Calculated properties

Cs-Au-Bi compound Cs2AuBi (space group Cmcm, No. 63) by r²SCAN+D3(BJ) → cell volume per atom 42.9 A^3/atom
HgMn4STe4 (space group R3m, No. 160) by DFT (PBEsol) (remark: not the ground state) → total magnetic moment per atom 1.94 μB per atom
tantalum lead phosphide (TaPbP) (space group P4/nmm, No. 129) by r2SCAN meta-GGA → cell volume per atom 20.3 A^3/atom
strontium tin oxide (Sr2SnO4) (space group Cmce, No. 64), -1% biaxial strain parallel to (100) by DD-RSH-CAM → calculated band gap 6.40 eV; vs measured: unstrained Sr2SnO4 (Cmce): optical gap 4.6 eV (roughly, at an unstated temperature, by optical absorption)
zirconium iron nickel silicide (ZrFeNiSi2) (space group I-4m2, No. 119) by r2SCAN meta-GGA → lowest ω_opt(Γ) (< 0 if imaginary) 165.7 cm⁻¹
1T-NbSe2, applied [11-20]–[0001] shear of +3.6% by HSE06+D3(BJ) → density of states within about 0.2 eV of the Fermi energy 0.418 states/eV per atom, average band velocity magnitude at E_F 6.451 10⁵ m/s, E(ε) − E(0) 2.706 meV/atom, shear stress τ 1.169 GPa
yttrium manganese silicide (YMn2Si2) (space group Fmmm, No. 69) by r²SCAN+rVV10 → density of states within about 0.4 eV of the Fermi energy 0.526 states/eV per atom, spin polarization ratio near the Fermi energy -25.88 %, maximum atom-resolved spin moment 2.424 μ_B; vs measured: YMn2Si2 (phase not stated): ordered moment 1.8 μB (for Mn, 80 K, approximate, common to the compound series, neutron diffraction)
BaSbBiO6 (space group P312, No. 149) by AM05 (remark: doubtful) → hole eff. mass (directional harmonic avg.) 4.111 m₀
ordered YScSe0.5S1.5 (space group Pm, No. 6) by HSE06 hybrid DFT → cell volume per atom 20.1 A^3/atom
Ag-Pt compound Ag3Pt5 (space group Amm2, No. 38) by MACE-MPA-0 (machine-learned potential) → modulus of rigidity (Hill average) 42.10 GPa, Hill Young's modulus E_H 115.5 GPa, polycrystalline Poisson's ratio ν (Hill average) 0.372, aggregate compressional wave velocity V_P 3.538 km/s, polycrystalline shear wave velocity 1.596 km/s, Θ_D (elastic) 211.3 K
Zr-Mo compound Zr5Mo (space group C2/m, No. 12), -1.2% biaxial strain parallel to (001) by r²SCAN+D3(BJ)-ATM → density of states within about 0.2 eV of the Fermi energy 1.199 states/eV per atom, E(ε) − E(0) 3.419 meV/atom, mean in-plane stress (negative in compression) -2.126 GPa
Zr2P2O (space group C2/m) by HSE06 hybrid DFT (remark: doubtful: it includes the strain energy of another functional's geometry) → ΔE_f -1.79 eV atom⁻¹
ordered BeSn0.5Ge0.5P2 (space group I-4, No. 82), -1.5% biaxial (001) strain at constant perpendicular cell length by PET-OMat-S+D3(BJ) (machine-learned potential) → E(ε) − E(0) 4.918 meV/atom, mean in-plane stress (negative in compression) -2.993 GPa
scandium lanthanum silicide (ScLaSi2) (space group Amm2, No. 38) by r2SCAN meta-GGA → density of states within about 0.2 eV of the Fermi energy 0.715 states/eV per atom, average band velocity magnitude at E_F 2.769 10⁵ m/s, isotropically averaged Drude plasma energy 2.984 eV, orientationally averaged ρλ figure of merit 19.68 10⁻¹⁶ Ω m²
CaMgVI6 (space group P312), +2% biaxial strain in the (0001) plane, other dimensions held by DFT-LDA → calculated band gap 1.02 eV
Ge3STe2 (space group Cm, No. 8) by r²SCAN+rVV10 → ΔE_f -0.10 eV atom⁻¹
barium lutetium oxide (Ba3Lu4O9) (space group R3, No. 146), +2.4% biaxial (10-10) strain at constant perpendicular cell length by DFT (PBEsol) (remark: without LO-TO splitting) → top zone-centre optical mode 628 cm⁻¹
BaPtAlSn2 (space group Imm2) by MACE-MPA-0 (machine-learned potential) → ΔE_f -0.66 eV atom⁻¹
rock-salt HfN by r2SCAN meta-GGA → density of states within about 0.4 eV of the Fermi energy 0.290 states/eV per atom, largest normal-mode wavenumber at the simulation cell's Brillouin-zone center 500.9 cm⁻¹
Pd3TeS3Se2 (space group P3m1) by r²SCAN+D3(BJ) → ΔE_f -0.31 eV atom⁻¹
V-Au compound VAu4 (space group I4/m, No. 87) by r2SCAN meta-GGA (remark: not the ground state) → total magnetic moment per atom 0.44 μB per atom; vs measured: saturation moment per atom 0.2 μB (0 K, approximate value, ordered alloy)
cadmium tin selenide (CdSnSe2) (space group P4/mmm, No. 123) by HSE06 hybrid DFT → lowest ω_opt(Γ) (< 0 if imaginary) 25.79 cm⁻¹
La-Ni-Ru-Sn compound LaNiRuSn2 (space group I-4m2, No. 119) by HSE06 hybrid DFT (remark: without LO-TO splitting) → top zone-centre optical mode 247 cm⁻¹
silver rhodium selenide (AgRhSe2) (space group R-3m, No. 166) by DFT (PBEsol) → ΔE_f -0.20 eV atom⁻¹